First-principles data

Task: estimate the HSE06 result for Zn3CdS3Se [R3m].
Answer: ΔE_f -0.9 eV/atom

Q: What does HISS give for Rh3Nb2Mg [P4/mmm]?
A: The electronic DOS in a window of about ±0.2 eV centered on the Fermi energy is 0.672 states/eV per atom.

Q: What does HSE06 give for WMoN2 [P3m1]?
A: The frequency of the lowest Γ-point optical mode (negative values denote imaginary frequencies) is 103.3 cm^-1.

In experiments on BaCO3 (Pnma), the volume is 15.23 Å³/atom (diffraction).
Task: estimate the r2SCAN+D3(BJ) result for BaCO3 [C2/m].
Answer: atomic volume 15 Å³/atom